DFT results

At the SevenNet-l3i5 (machine-learned potential) level, LaZn5 (P6/mmm, hexagonal) shows an atomic volume of 19 Å³ per atom. In experiments on it, the volume is 18.36 Å³/atom (296 K, diffraction).

At the HSE06 level, a neutral I vacancy in Li2ClI (R-3m) (28-atom cell) shows a theoretical largest Eg near the Fermi energy of 2.369 eV, a theoretical ε(lowest unoccupied) − ε(highest occupied) of 1.478 eV, a net μ_spin per cell of 1 μB and a largest atomic spin magnetic moment of 0.018 μB.

At the SCAN level, La3AgGeS7 (P63) shows an effective mass of electrons of 0.98 mₑ.

According to LDA, P_Se (site 4 of 4) in Hf2ZrSe4Te2 (P3m1, trigonal) (1-in-16 replacement) has a DOS within ~0.4 eV of EF of 0.224 states/eV per atom.

At the r²SCAN+rVV10 level, the (111) W surface (16.4-Å-thick slab) (remark: doubtful: it includes the strain energy of another functional's geometry) shows a specific surface energy of 4.1 J m-2. Experiment gives W (Im-3m) a mean surface energy of 2.9 J/m².

At the PBEsol level, rock-salt GaN shows an atomic volume of 9 Å³ per atom. Experimentally, GaN (P63mc) has a volume of 11.52 Å³/atom (diffraction).

According to HSE06@PBE, neutral Si_Zr (site 2 of 2) in ordered ZrGe0.5Si0.5O4 (I-4, tetragonal) (cell size N_atoms = 24) has a theoretical largest Eg near the Fermi energy of 4.519 eV and a theoretical ε(lowest unoccupied) − ε(highest occupied) of 4.519 eV.

According to r2SCAN, the (111) L12 Pt3Zn surface (Pm-3m, cubic) (4.5-Å-thick slab) has an electron work function of 5.3 eV.